Computed values

BrCl2Y (P1)
functional: PET-OMat-S+D3(BJ) (machine-learned potential)
E_form: -2.46 eV per atom

Mn2CoGa (F-43m)
functional: MS-PBEl
net magnetic moment μ: 2.00 μB/atom
experiment: net moment 0.512 μB/atom (at 2 K, by magnetometry, on a single crystal)

ordered PdNi2Zn2.5Cd0.5 (I4/mmm)
functional: r2SCAN+rVV10
atomic volume: 12.7 Å^3/atom

HfN4Ti2V (Pmm2)
functional: r2SCAN+D3(BJ)+SOC
atomic volume: 9.7 Å^3/atom

Au2B (P6_3/mmc), keeping the Pt2B lattice
functional: DFT (PBEsol)
bulk resistivity at room temperature: 10.7 μΩ-cm

Al2CrGa2 (Fmmm)
functional: SevenNet-0 (machine-learned potential)
bulk modulus: 109 GPa

Cs2SiP2 (Ibam)
functional: r2SCANh
atomic volume: 33.3 Å^3/atom
experiment: volume 32.66 Å³/atom (diffraction)

ordered Ga0.4Al0.6P0.8As0.2 (Imm2), biaxial ε∥ = +2.4%, (010) plane
functional: r2SCAN+D4
atomic volume: 21.4 Å^3/atom

Mo3Mn (Cmmm)
functional: DFT (r2SCAN)
atomic volume: 15.1 Å^3/atom

MgGe5 (P-62m)
functional: DFT (PBEsol)
density ρ: 5.823 g/cc
⟨dNN⟩: 2.938 Å
unit-cell parameter a: 5.098 Å
length of lattice vector c: 4.909 Å
average Ge-site bond length (12 nearest neighbors): 2.965 Å

Cd2MgS3 (Immm)
functional: DFT (PBEsol)
E_form: -0.84 eV per atom

AsSZn (Pmn2_1)
functional: DFT (PBEsol)
remark: without LO-TO splitting
highest phonon wavenumber at q = 0 (without LO–TO splitting): 370 cm⁻¹